DFT results

Cu5Hf8Pb2 (I4/mmm), (001) slab by DFT (r2SCAN) -> adsorption energy of intact H2 (r²SCAN) -0.33 eV
lead selenate (C2/c) by r2SCAN+rVV10 -> volume 14.1 Å³ per atom; vs measured: PbSeO4 (Pnma): volume = 14.37 Å³/atom (diffraction)
Ba5F12Tl2 (R-3m) by r2SCAN+rVV10 -> density ρ 5.61 g cm⁻³, decomposition energy (negative if stable) 17 meV per atom, cohesive energy 5.11 eV per atom
CuIn11O48W12 (Cm) by r2SCAN+U (remark: the magnetic order is undecided) -> maximum atomic magnetic moment μ_max 0.74 μ_B, saturation magnetization 0.13 T
In3GaO6 (R-3) by DFT (r2SCAN) -> modulus of elasticity in shear 71 GPa, tensile modulus 189 GPa
RbCaAu2As2 (P-3m1) by DFT (r2SCAN) -> compression modulus 49 GPa
Re5Sc3W (R-3m) by DFT (r2SCAN) -> net spin moment 0.00 μB/atom
ErNb4Se8 (P-6m2) by r2SCAN+rVV10 -> density ρ 6.52 g cm⁻³, decomposition energy (negative if stable) 15 meV per atom, N(EF) 0.37 per eV per atom
Cs2F4Sn (Pnma) by DFT (r2SCAN) -> modulus of elasticity in shear 11 GPa, tensile modulus 29 GPa
Ga2Mg2Se5 (P-3m1) by DD-r2SCANH with spin-orbit coupling -> offset of the lowest direct gap above the band gap computed with DD-r²SCANH 0.00 eV
CuAu-ordered In0.5Ga0.5P (P-4m2) by r2SCANh -> calculated Eg 1.89 eV; vs measured: In0.5Ga0.5P (phase not stated): band gap = 1.83 eV (p-type)
SrYMgTaO6 (Pc), La on Mg's site by the study of a defect in HSE06 (with r2SCAN's lattice and size correction) -> lanthanum donor binding energy below the conduction band edge with the HSE06 hybrid functional 0.77 eV, HSE06 defect acceptor level above the VBM 5.25 eV, HSE06 energy separation between the deepest defect level and the nearest band edge 0.77 eV